Calculated properties

Within PBE0@PBE, wurtzite aluminum arsenide(11-20) (No. 186) (12.1 Å slab) is found to have an ionization potential of 6.15 eV. In experiments on AlAs (F-43m), the ionisation energy is 6 eV. Within PBEsol, a 2D form of BiSbSTe2 is found to have an ionization potential of 5.17 eV. A 2D form of tungsten disulfide (No. 194) (1 layer thick) was studied in LDA, where its ionization potential equals 5.90 eV. In experiments on WS2 (R3m), the ionisation energy is 5.74 eV (film, 1 layer). Within PBE, MgZnSSe(11-20) (No. 156) (12.1 Å slab) is found to have an ionization potential of 6.03 eV.